Calculated properties

| Compound | Space group | System | Theory | Remark | Result | experiment |
|---|---|---|---|---|---|---|
| baddeleyite (ZrO2) | - | Cl_{O}, most stable geometry for each charge state | HSE06 | the supercell may bias an open shell's anisotropy; not checked against measurements | minimum principal component of the elastic dipole tensor for q = 0 (positive = expansive) 2.4 eV; median of the three elastic dipole tensor eigenvalues for the defect with charge 0 (positive when the crystal tends to expand) 6.9 eV; maximum eigenvalue of the elastic dipole tensor P_ij for q = 0 (positive = expansive) 20.6 eV | - |
| glassy InGaZnO4 | - | O atom (of those within 4 Å) whose 1s level changes most at an O vacancy (charge 0) | LAK on r2SCAN geometries | such values missed their lab check; a learned potential made the glass; some sites may ionize in a larger cell; some sites include a lasting rearrangement of the glass | ¹⁷O C_Q magnitude (mean of 64 sites) 3.37 MHz; lower end of the range of ¹⁷O C_Q magnitudes across 64 sites 0.94 MHz; max abs(C_Q) of ¹⁷O over 64 sites 6.05 MHz; ¹⁷O C_Q magnitude std. dev. (1σ, 64 sites) 1.17 MHz; unsigned ¹⁷O QCC (C_Q), avg. of the 3 O(2 Ga, 1 Zn) sites 4.96 MHz; unsigned ¹⁷O QCC (C_Q), avg. of the 6 O(1 Ga, 2 Zn) sites 3.69 MHz | - |
| Ru(0001) surface covered by disordered RuO2 with 3.8 OH/nm² (Ru native-oxide model) | - | reaction MoCl5 → MoCl4* + Cl*, cell footprint 1.57 nm², gas pressure set to 10 Pa | transition-state theory on optB88-vdW//r2SCAN+rVV10 | r2SCAN+rVV10 missed its lab check on sticking probabilities; a lower path may exist; includes a change of the surface's moments; includes a rearrangement of the surface; its electronic state is in doubt; one patch of a glass that a learned potential made; other bonds change too | Arrhenius activation energy at 250 °C, relative to the adsorbed state 0.37 eV; decadic logarithm of the rate coefficient in s⁻¹ for reaction out of the adsorbed state at 250 °C 8.7; lg(r_f / s⁻¹) per site, reverse reaction excluded, T = 250 °C 4.1 | - |
| Cu(111) (clean surface) | - | surface Cu atom (bonded to 9 Cu, and to Cl and Zr of the adsorbate; 0.1 Å above the adsorbate-free surface's top heavy atom; one of 4 alike) beside intact adsorbed ZrCl4, adsorbed at a surface density of 1.14 × 10¹⁴ per cm² | PBEsol ΔSCF on r2SCAN+rVV10 geometries | its lab check passed, but had no case like this | Fermi-referenced Cu 2p3/2 XPS binding energy calibrated to a single measured peak 932.58 eV; Cu 2p3/2 BE shift from the substrate signal -0.23 eV | - |
| amorphous SiO2 functionalized with Si-CH3 at 4.1 groups per nm² | - | etch step (*O)3Si(CH3) + HF(g) + NH3(g) → (*O)2SiF(CH3) + *OH + NH3(g) (HF breaking the Si-O back bond, with NH3 as the proton's relay), Si site with initial Si-O bond lengths of 1.62, 1.64 and 1.67 Å and Si-C of 1.85 Å, cleavage of the 1.62 Å bond, 1.45 nm² surface cell | transition-state theory on HSE06-D3(BJ)//r2SCAN+rVV10 | r2SCAN+rVV10 missed its lab check on barriers; may include the release of crowding strain; one patch of a glass that a learned potential made; one site of one small amorphous model; the products lie above the transition state | log₁₀ of the surface reaction rate constant k (s⁻¹) from the adsorbed state at 25 °C -0.7; log₁₀ of the surface reaction rate constant k (s⁻¹) from the adsorbed state at 250 °C 4.5; log₁₀ of the surface reaction rate constant k (s⁻¹) from the adsorbed state at 600 °C 7.3 | - |
| Si0.5Ge0.5(100)-(2×1):H surface (one H per dimer atom) | - | reaction Si-H* + GaMe3 → Si-GaMe2* + CH4 (ligand exchange on a hydrogen-ended surface), lateral cell area of 1.22 nm² | transition-state theory on HSE06-D3(BJ)//r2SCAN+rVV10 | not checked against measurements; one random arrangement of the alloy | log10 k (s⁻¹) for barrier crossing from the adsorbed state, 300 °C 2.8; log10 k (s⁻¹) for barrier crossing from the adsorbed state, 400 °C 4.2 | - |
| the gas-phase dissociative ionization e⁻ + SiH3Et → SiH3⁺ + C2H5 + 2 e⁻ | - | - | PBE0-D3(BJ)//ωB97X-D3(BJ) | not checked against measurements | 0 K thermochemical threshold energy 11.65 eV | - |
| Ca:ZrO2 in the antipolar Pbca phase, 3.12 cation% Ca, with compensating V_O on 1.56% of O sites | - | in-plane cell vectors of the polar phase's (111) plane scaled by +2% biaxial strain, own orientation of lowest energy, one special quasi-random Zr31CaO63 cell | HSE06 on r2SCAN+rVV10 geometries | not checked against measurements | highest occupied electronic level measured from that of the polar Pca2_1 film, with energies lined up at the anions -0.06 eV; ΔE_CBM vs polar Pca21 film (anion alignment) 0.12 eV | - |
| the reaction RuO4* → RuO3* + O* on Al-terminated RuAl(100) precovered with 2.8 CH3CH(CH2)CH3 per nm² | - | 1.07 nm² cell | harmonic transition-state theory on optB88-vdW//rev-vdW-DF2 | the same calculation in rev-vdW-DF2 missed its lab check on clean surfaces' barriers; the barrier may be too high, as the path starts above the reactants' lowest state; no saddle, and the path may rise further; may be too fast, as any rise to the separated fragments isn't counted | log₁₀ of the reaction probability per gas-surface collision at 300 °C, without blocking by the layer 0.0 | - |
| Sc5Sn3 | P63/mcm | - | r2SCAN | - | a 8.425 Å; unit-cell edge length c 6.096 Å | a = 8.35, c = 6.055 Å (diffraction) |
| gas-phase dissociative electron attachment e⁻ + Rh(EtCp) → Rh⁻ + EtCp | - | - | B2GP-PLYP-D3(BJ)//ωB97X-D3(BJ) | not checked against measurements; an atom's spin-orbit lowering may be too small | 0 K thermochemical threshold energy 2.21 eV | - |
| the aqueous equilibrium [Ni(OH)2(H2O)4] ⇌ [Ni(OH)3(H2O)3]⁻ + H⁺ | - | - | r2SCAN-D4/SMD//B3LYP-D4 with no outer waters and a literature proton hydration energy | the same calculation in ωB97M-V/SMD missed its lab check; the method's mean absolute error on like measurements is 4.0 log units | acid ionization constant (pK_a) at 25 °C 15.2 | - |
| gaseous IrH(acac)Cl | - | acac: acetylacetonate | ωB97X-D3(BJ) | - | permanent electric dipole moment (μ) 6.72 D | - |
| one N atom replacing one O atom in amorphous In-Ga-Zn oxide (In:Ga:Zn atomic ratio 1:1:4) | - | O site originally coordinated by four Zn atoms at 1.99, 2.03, 2.04 and 2.09 Å | HSE06 | a learned potential made the glass; not checked against measurements, and a related check on crystals missed; a single hole may be bound too weakly; one site in one model | trap depth E_c − E_t (+1/0) 0.92 eV; trap depth E_c − E_t (0/-1) 1.08 eV; trap level E_t − E_v (+1/0) 1.46 eV; trap level E_t − E_v (0/-1) 1.30 eV | - |
| interstitial hydrogen in amorphous indium gallium oxide (In:Ga = 1:2) | - | model 2 (180 atoms/cell) | HSE06 + transition-state theory with r2SCAN prefactors | a learned potential made the glass; the activation energy is too high, to judge by measurements | log₁₀(D / cm² s⁻¹) in charge state +1 at 100 °C -18.3; log₁₀(D / cm² s⁻¹) in charge state +1 at 200 °C -14.7; log₁₀(D / cm² s⁻¹) in charge state +1 at 300 °C -12.4; log₁₀(D / cm² s⁻¹) in charge state +1 at 400 °C -10.8 | - |
| elementary step SiF3CH3* → CH3* + SiF3* over the Si termination of C49-TiSi2(021) indexed with a < c < b | - | - | rev-vdW-DF2 | - | length of the breaking C-Si bond in the transition state 2.33 Å; ν_imag of the transition state (magnitude, slab frozen) 511 1/cm; net Bader charge of the adsorbate at the transition state -0.46 e; zero-point energy contribution to the forward activation barrier -0.06 eV | - |
| Si | Fd-3m | ordered alloy formed by replacing 1 out of every 32 Si atoms with B, electrically neutral I-43m cell of Si31B, shear loading along [11-2] on (111), fully relaxed apart from the imposed shear | RPBE | - | Cauchy shear stress at 1.4% shear strain 0.67 GPa; Cauchy shear stress at 3.5% shear strain 1.68 GPa; Cauchy shear stress at 7% shear strain 3.28 GPa; Cauchy shear stress at 10.5% shear strain 4.73 GPa; Cauchy shear stress at 14% shear strain 6.00 GPa; Cauchy shear stress at 17.5% shear strain 6.90 GPa | - |
| fivefold-coordinated site on GaF3(01-12) | - | reaction Ga* + F* + HI(g) → GaI* + HF(g) at a top Ga atom (originally bonded to 5 F), A = 2.01 nm² per surface cell | RPBE//r2SCAN+rVV10 | not checked against measurements; a state may be metastable | reaction energy of the ligand's uptake -0.06 eV | - |
| gaseous ReOF2 | - | name: difluorooxorhenium | binary-encounter-Bethe (BEB) theory on Hartree-Fock orbitals with an ωB97M-V threshold | not checked against measurements; Hartree-Fock's electronic state may differ from DFT's | total EI cross section (70 eV) 6.76 Å²; total EI cross section (100 eV) 7.12 Å²; total EI cross section (200 eV) 6.39 Å²; total EI cross section (500 eV) 4.16 Å²; total EI cross section (1000 eV) 2.63 Å² | - |
| O2(ads) → 2 O(ads) on mixed-terminated (Ni/Si) NiSi(111) | - | - | harmonic transition-state theory on rev-vdW-DF2 | this method missed its lab check on barriers; it probably has a faster way to split | log₁₀ of the forward rate constant k_f (s⁻¹) at 200 °C 12.9; log₁₀ of the forward rate constant k_f (s⁻¹) at 300 °C 12.9; log₁₀ of the forward rate constant k_f (s⁻¹) at 400 °C 12.9; lg(k_rev/s⁻¹) at 300 °C, site-normalised, unit coverages -23.8; reactive sticking coefficient at 300 °C (log10) 0.0 | - |
| gaseous AsMePh | - | name: methyl(phenyl)arsenic | ωB97M-V//ωB97X-D3(BJ) | not checked against measurements | AIE 7.20 eV | - |
| CuAu-ordered GaAlAs2 | P-4m2 | Y on Al's site, an ordered alloy | HSE06 | - | closest yttrium–arsenic distance, charge state 0 2.72 Å; displacement of Y from the lattice site in charge state 0 0.03 Å | - |
| an isolated pair of neutral Mg and In atoms | - | lowest electronic state found, head-on collision, by centre-of-mass energy | scalar-relativistic MP2 | not checked against measurements | minimum internuclear distance at a collision energy of 1000 eV 0.520 Å; minimum internuclear distance at a collision energy of 3000 eV 0.3498 Å | - |
| intermediate in the aqueous cleavage of the Si-O bond of Si(OH)3-OSiH3 (a cluster model of SiO2) by water | - | no further explicit waters, etchant at 1 mol/L, associative path; at this point: adduct | B3LYP-D4/C-PCM | - | length of the Si–O bond to the leaving group 1.718 Å | - |